DFT results

When MgRuSn2O6 [C2/m, #12] is calculated with DFT-PBEsol, the mean atomic volume is 11.5 A^3/atom. When RaSrF2 [R-3m, #166] is calculated with DFT-PBEsol, the mean atomic volume is 29.3 A^3/atom. When Mg2CdZnS4 [P-4m2, #115] is calculated with hybrid DFT (HSE06) (remark: doubtful), the hole effective mass m_h* harmonically averaged over directions is 0.586 m_0. We ran DFT (r2SCAN) on ordered Mg0.5Cd0.5O [R-3m, #166] and found that its lowest optical-branch frequency at the BZ center (negative for an imaginary mode) is 161.7 cm-1, its Tr(κ_L)/3 at 300 K is 8.931 W/(m·K), its κ_ph(300 K) perpendicular to the c axis is 9.148 W/(m·K), its κ_L along the c axis at 300 K is 8.498 W/(m·K) and its direction-averaged lattice contribution to the thermal conductivity at 300 K with every element isotopically pure is 9.194 W/(m·K). We ran DFT (r2SCAN) on Ti2RuRh [Fm-3m, #225] and found that its bulk modulus B is 217 GPa. When R-niobia (uniaxial strain ∥ [010]: -1%) is calculated with DFT (LDA), the mean atomic volume is 13.9 A^3/atom. In experiments on unstrained Nb2O5 (C2/m), the volume is 14.64 Å³/atom (diffraction). When VGe2 (vanadium digermanide) [I4/mmm, #139] is calculated with DFT (r2SCAN), the ΔE_f is -0.08 eV per atom. We ran DFT (r2SCAN) on YSc2Al3N6 [P3m1, #156] and found that its mean atomic volume is 10.4 A^3/atom.